First-principles data

| Formula | Symmetry | Case | Method | Remark | Net magnetic moment [μB per atom] | experiment |
|---|---|---|---|---|---|---|
| inverse spinel triiron tetraoxide | - | P = 5 GPa | r2SCAN | doubtful: the run may have ended in a false, metastable or unconverged electronic or spin state | 2.0 | Fe3O4 (cubic inverse spinel, Fd-3m) at ambient pressure: saturation moment per atom = 0.5814 μB |
| ErGeS | P4/nmm | - | PBEsol | - | 0.9 | - |
| CuLiNi4 | P2/m | - | PBEsol+SOC | - | 0.3 | - |
| EuLaPo2 | P4/mmm | under +0.75% shear between [001] and [100] | TM | - | 1.8 | - |
| TiTe2 (titanium(IV) telluride) | I4/mmm | - | SCAN+rVV10 | - | 0.5 | - |
| CuFeSe2 (copper iron diselenide) | P-4m2 | - | LDA | not the ground state | 0.9 | - |
| MnPd2In | Fm-3m | at 5 GPa | rMS-RPBEl | - | 1.1 | - |
| InVO2 | R-3m | - | HSE06 | - | 0.5 | - |
| YZrCu2 | Fm-3m | - | HSE06 | doubtful | 0.4 | - |
| RuBr3 (ruthenium tribromide) | C2/m | - | BEEF-vdW | - | 0.2 | - |
| MoNaCsCl6 | P312 | (0001) in-plane biaxial strain of +1.2% | HSE06 | - | 0.2 | - |
| SnGdN | P4/nmm | - | PBEsol | - | 2.2 | - |
| Fe5Si | C2/m | - | N12 | - | 1.6 | - |
| Al6NbMo | C2/m | - | TM | - | 0.1 | - |
| Ag2RuBr6 | Fm-3m | on the lattice of K2RuBr6 | r2SCAN | - | 0.2 | - |
| Co2YMg2 | I4/mmm | - | PBEsol | - | 0.1 | - |